Computed values

* AgSnBi (R-3m), neutral Ag interstitial, 24-atom cell, from the pure elements: PET-MAD-S 1.6 (machine-learned potential) E_form 0.3 eV
* chalcopyrite zinc germanium phosphide: hybrid DFT (HSE06) bulk modulus 83 GPa; vs observed: bulk modulus = 79 GPa (energy-dispersive x-ray diffraction in a diamond anvil cell)
* Rh3Bi2S2 (No. 199), Br substituting for S (Br_S), substitution level 1/8: hybrid DFT (HSE06) (remark: doubtful: the cells may differ in a second way, such as a distortion that only some of them made, so their differences needn't come from the stated change) near-Fermi-level density of states (DOS, window half-width ≈ 0.4 eV) 0.323 states/eV per atom
* YAg8 (No. 139): DFT (PBEsol) calculated Eg 0.0 eV
* Cs2LiCrBr6 (No. 164), (10-10)-oriented surface, 19.3-Å-thick slab: DFT (r2SCAN) average nearest-neighbor distance 2.780 Å, z_max − z_min of the slab's atomic positions 17.23 Å, closest atom–atom distance 2.513 Å
* CuGa2AsTe2 (I-4m2), (100) surface, 4.2 Å film: DFT (r2SCAN) ionization energy 4.2 eV
* TaPt2S3Se3 (No. 156), neutral O interstitial (O_i), supercell of 36 atoms: MS-B86bl near-Fermi-level density of states (DOS, window half-width ≈ 0.4 eV) 0.154 states/eV per atom
* Cu4ZnAl (No. 12), (010)-oriented surface, 5.2-Å-thick slab: DFT-LDA calculated Eg 0.0 eV
* MgZn5S5Te (No. 156), neutral Zn-on-Mg antisite (Zn_Mg), 48-atom host supercell, chemical potentials taken from the elemental phases: AM05 (remark: doubtful: it includes the strain energy of another functional's geometry) E_form 1.1 eV
* InAlPSb (No. 156): DFT (r2SCAN) lattice constant a 4.217 Å, length of lattice vector c 7.081 Å
* Y2Sn3Sb (No. 141), neutral Ne interstitial (Ne_i), 24-atom host supercell, chemical potentials taken from the elemental phases: DFT (r2SCAN) E_form 2.8 eV
* Pt2NiSi4 (No. 166), (10-11)-oriented surface, 9.7-Å-thick slab: DFT (r2SCAN) average nearest-neighbor distance 2.346 Å, z_max − z_min of the slab's atomic positions 8.081 Å, closest atom–atom distance 2.259 Å
* BaMg2AgGe (No. 107), neutral Ge-site vacancy (V_Ge), supercell of 25 atoms: DFT (PBEsol) near-Fermi-level density of states (DOS, window half-width ≈ 0.4 eV) 0.487 states/eV per atom
* MgCd2HgTe4 (No. 121), neutral native Cd interstitial (Cd_i), 40-atom host supercell, chemical potentials taken from the elemental phases: DFT (PBEsol) E_form 1.6 eV
* Sr2In2Al (No. 12), neutral native Sr interstitial (Sr_i), supercell of 30 atoms: DFT (r2SCAN) maximum change in position of a host atom 0.595 Å
* Ti2WCu4Al (No. 11), (010)-oriented surface, 8.4-Å-thick slab: hybrid DFT (HSE06) near-Fermi-level density of states (DOS, window half-width ≈ 0.2 eV) 0.372 states/eV per atom
* η-AuSn4 (Ccce), (010) surface, 17.6 Å film: HSEsol (remark: doubtful: it includes the strain energy of another functional's geometry) surface energy γ 0.5 J m⁻²
* IrNiCu4 (No. 123), (110)-oriented surface, 9.2-Å-thick slab: hybrid DFT (HSE06) calculated Eg 0.0 eV
* Li2TaO3 (No. 12), neutral O-site vacancy (V_O) (site 1 of 2), supercell of 36 atoms: DFT (r2SCAN) calculated maximum gap around the Fermi energy 2.380 eV, calculated energy separation between the highest filled and lowest empty states 0.602 eV
* RbCuO2 (No. 15), (100)-oriented surface, 15.9-Å-thick slab: HSEsol calculated Eg 2.2 eV
* Cu6Zn5Ge (P2/m), (001) surface, 12.7 Å film: DFT (PBEsol) surface energy γ 1.2 J m⁻²
* AgAlTe2 (I-42d), W substituting for Al, 1 in 8: DD-RSH-CAM calculated maximum gap around the Fermi energy 1.251 eV, calculated energy separation between the highest filled and lowest empty states 1.251 eV, net spin magnetic moment per cell 1 μ_B, largest local magnetic moment (spin contribution) 0.790 μ_B; vs observed: undoped AgAlTe2 (chalcopyrite, I-42d): band gap = 2.2 eV
* monoclinic aluminum niobate (No. 12), (110)-oriented surface, 3.6-Å-thick slab: hybrid DFT (HSE06) calculated minimum direct band gap 5.643 eV
* Bi2SSe2 (No. 62), (010)-oriented surface, 6.1-Å-thick slab: hybrid DFT (HSE06) EA 3.4 eV
* Sr6TiO8 (No. 225), Sc substituting for Sr (Sc_Sr), substitution level 1/12: hybrid DFT (HSE06) calculated maximum gap around the Fermi energy 4.154 eV, calculated energy separation between the highest filled and lowest empty states 0.053 eV, largest local magnetic moment (spin contribution) 0.631 μ_B
* Bi3SbSi6S18 (No. 143): DFT (PBEsol) conduction-band effective mass 0.76 mₑ
* Pd5Sn (No. 67), (110)-oriented surface, 4.5-Å-thick slab: PET-OMat-S (machine-learned potential) surface energy γ 1.1 J m⁻²
* HfZr2TaN4 (No. 156), neutral Hf-site vacancy (V_Hf), supercell of 32 atoms: DFT (r2SCAN) avg. 1NN radial relaxation around the defect (+ outward, − inward) 0.087 Å, maximum change in position of a host atom 0.097 Å
* skutterudite iridium triphosphide (No. 204), Pb substituting for P (Pb_P), substitution level 1/24: AM05 substitutional energy 3.1 eV
* Sr5Mg, (10-10) film, about 12 Å thick ({11-20} on the underlying hexagonal axes), with Ba for the outermost Sr: HSEsol WF 2.4 eV
* Fe5Ni3 (No. 65): DFT (PBEsol) lattice constant a 6.948 Å, unit-cell parameter b 7.151 Å, length of lattice vector c 3.493 Å
* CuGa2AsSe2 (I-4m2), Ge substituting for As, 1 in 9: DFT (r2SCAN) substitutional energy 1.0 eV